DFT results

formula & space group & system & experiment & functional & remark & result \\
\hline
intermetallic SrMn$_2$Bi$_2$ & P$\bar{3}$m1 & - & - & DFT-PBEsol & not the ground state; without LO-TO splitting & top optical phonon 179 cm-1 \\
intermetallic TaPt & P4/nmm & - & - & DFT-r2SCAN & - & energy of formation -0.68 eV/atom \\
GeSi2N4 & Fd-3m & at 2.5 GPa & - & WC & - & calculated band gap 3.32 eV \\
magnesium zirconium titanium nitride (Mg$_2$ZrTiN$_4$) & P2/m & - & - & PET-MAD-S 1.6 (machine-learned potential) & - & shear modulus (Hill average) 145.6 GPa; Young's modulus (Hill average) 346.6 GPa; Poisson's ratio (Hill average) 0.191; longitudinal speed of sound in a polycrystal 8.973 km/s; transverse speed of sound in a polycrystal 5.548 km/s; elastic Debye temperature 826.8 K \\
TlIrS2 & R-3m & - & - & DFT-HSE06 & - & calculated smallest direct gap 1.426 eV \\
Mg$_2$AsN$_3$ & Cmc2$_1$ & - & - & DFT-PBEsol & - & long-wavelength refractive index (mean over directions) 2.189 \\
intermetallic MnGaAl$_2$ & I4/mmm & - & - & PET-OMat-S (machine-learned potential) & without LO-TO splitting & top optical phonon 378 cm-1 \\
CuAgHgSnSe$_4$ & I$\bar{4}$ & - & - & PET-OMat-S (machine-learned potential) & - & energy of formation -0.26 eV/atom \\
rubidium sodium beryllium phosphide (RbNaBe$_2$P$_2$) & P4mm & - & - & PET-MAD-S 1.6 (machine-learned potential) & - & energy of formation -0.50 eV/atom \\
barium calcium cadmium telluride (BaCa$_3$CdTe$_5$) & Cm & - & - & BEEF-vdW & - & energy of formation -1.40 eV/atom \\
magnesium niobium boride (MgNb$_2$B$_6$) & P6/mmm & - & - & DFT-HSE06 & - & bulk modulus 260 GPa \\
SrMgAgSn2 & I-4m2 & +3% uniaxial strain along [001], other dimensions held & - & DFT-PBEsol & without LO-TO splitting & top optical phonon 225 cm-1 \\
Y2ScRh3 & P4/mmm & - & - & PET-OMAD-S (machine-learned potential) & - & bulk modulus 119 GPa \\
SbGa$_3$N$_3$As & Cm & - & - & MS-B86bl & doubtful: it includes the strain energy of another functional's geometry & energy of formation 0.22 eV/atom \\
rubidium silver cadmium telluride (RbAgCdTe$_2$) & I$\bar{4}$m2 & - & - & BLYP & - & calculated band gap 0.85 eV \\
intermetallic Hf$_2$RhAl$_3$ & R$\bar{3}$m & - & - & DFT-PBEsol & - & energy of formation -0.67 eV/atom \\
Ba4CaS5 & R-3m & - & - & DFT-HSE06 & - & calculated smallest direct gap 3.333 eV \\
BeHgGeS$_4$ & I$\bar{4}$ & - & - & DFT-HSE06 & - & calculated band gap 2.64 eV \\
intermetallic Ba$_2$CoIn & R3m & - & - & DFT-r2SCAN & - & lowest optical phonon at the zone centre (negative if imaginary) 40.70 cm⁻¹ \\
scandium aluminum nitride (ScAlN$_2$) & R$\bar{3}$m & [11$\bar{2}$0] axis strained uniaxially by -0.8% & - & WC & - & energy relative to the unstrained cell 0.805 meV/atom; uniaxial stress, positive in tension -3.346 GPa \\
zinc-blende AlN & - & - & AlN (F-43m): highest zone-centre phonon = 646 cm⁻¹ (film, infrared spectroscopic ellipsometry) & DFT-HSE06 & without LO-TO splitting & top optical phonon 664 cm-1 \\
AlB$_7$N$_8$ & P3m1 & under biaxial strain of +1% in the (0001) plane & - & DFT-r2SCAN & - & volume 6.6 Å³/atom \\
molybdenum phosphide (Mo$_2$P$_3$) & P$\bar{6}$m2 & - & - & PET-MAD-S 1.6 (machine-learned potential) & - & lowest optical phonon at the zone centre (negative if imaginary) 145.3 cm⁻¹ \\
RbMgH$_2$F & P4/mmm & - & - & RPA@r²SCAN & - & energy of formation -1.39 eV/atom \\